crystal  symmetry  observed  theory  volume [Å³/atom]
bismuth orthoniobate  #88  BiNbO4 (P-1): volume 13.55 Å³/atom (diffraction)  CHGNet 0.3.0 (machine-learned potential)  13.8
Zr4AlN5  R-3m  -  MACE-MPA-0 (machine-learned potential)  11.6